{"compound": "AsNS2F6", "space_group": "C2/m", "system": "at 8 GPa", "method": "r2SCAN+D3(BJ)", "calculated electronic band gap [eV]": 1.81}
{"compound": "cubic Sr2NiWO6", "space_group": "Fm-3m", "method": "DFT-PBEsol", "largest single-site spin moment (m_max) [μ_B]": 1.606, "lab value": "Sr2NiWO6 (tetragonal B-site ordered double perovskite, I4/m): ordered moment = 1.9 μB (for Ni, 1.5 K, neutron powder diffraction)"}
{"compound": "Cu", "method": "DFT-r2SCAN", "electronic DOS in a window of about ±0.2 eV centered on the Fermi energy [states/eV per atom]": 0.282, "average band velocity magnitude at EF [10⁵ m/s]": 11.53, "Hill-averaged shear modulus GH [GPa]": 57.19, "Young's modulus (Voigt–Reuss–Hill average) [GPa]": 153.6, "elastic modulus C11 [GPa]": 201.1, "elastic modulus C12 [GPa]": 143.8, "lab value": "shear modulus = 46 GPa (298 K, annealed), Young's modulus = 130 GPa (fcc, 298 K), C11 = 168.4 GPa (cubic, single crystal, 298 K), C12 = 121.4 GPa (cubic, single crystal, 298 K)"}
{"compound": "ZrMo7", "space_group": "P4/mmm", "method": "DFT-PBEsol", "atomic volume [Å3/atom]": 15.8}
{"compound": "Ta3V2Al6", "space_group": "Cmmm", "method": "PBEsol+DMFT", "calculated electronic band gap [eV]": 0.00}
{"compound": "In2VZr3C2", "space_group": "P3m1, no. 156", "method": "AM05", "remark": "doubtful: it includes the strain energy of another functional's geometry", "formation energy from the elements [eV/atom]": -0.62}
{"compound": "AlBN2", "space_group": "P-6m2", "method": "DFT (LDA)", "atomic volume [Å3/atom]": 11.9}
{"compound": "Al2CuS3I", "space_group": "Cm, no. 8", "system": "+4.5% uniaxial strain along [100]", "method": "r2SCAN+D4", "atomic volume [Å3/atom]": 22.6}
{"compound": "ZnCdLa2As2O2", "space_group": "P-4m2, no. 115", "method": "MACE-MPA-0 (machine-learned potential)", "remark": "without LO-TO splitting", "highest phonon wavenumber at q = 0 (without LO–TO splitting) [1/cm]": 399}
{"compound": "Mn2IrO4", "space_group": "P2/m", "method": "DFT-PBEsol", "atomic volume [Å3/atom]": 10.8}
{"compound": "Mo2TiS2Se4", "space_group": "P3m1, no. 156", "method": "HSE06+D3(BJ)", "calculated electronic band gap [eV]": 0.00}
{"compound": "Si2CN4", "space_group": "Aea2", "method": "GFN1-xTB (tight binding)", "electron effective mass [m_0]": 1.60}
{"compound": "Sn3Ga2Cd2", "space_group": "C2/c, no. 15", "system": "P-1 order with 75% unlike pairs", "method": "PET-OMAD-S (machine-learned potential)", "formation energy from the elements [eV/atom]": 0.06}
{"compound": "In2Cu2NiRhZr2", "space_group": "P-4m2, no. 115", "method": "PET-OMat-S (machine-learned potential)", "elastic modulus C44 [GPa]": 63.44, "VRH Poisson's ratio": 0.365, "vL (polycrystal) [km/s]": 4.562, "shear sound speed (polycrystalline) [km/s]": 2.100, "elastic Debye temperature θD [K]": 276.1}
{"compound": "Sn2Si5C", "space_group": "I-4, no. 82", "system": "+1.2% biaxial strain in the (001) plane", "method": "MACE-MPA-0 (machine-learned potential)", "atomic volume [Å3/atom]": 20.6}
{"compound": "MnFe8Pt2Pd", "space_group": "Amm2", "system": "+2.25% shear strain between [001] and [010]", "method": "r2SCAN+rVV10", "remark": "not the ground state", "calculated electronic band gap [eV]": 0.00}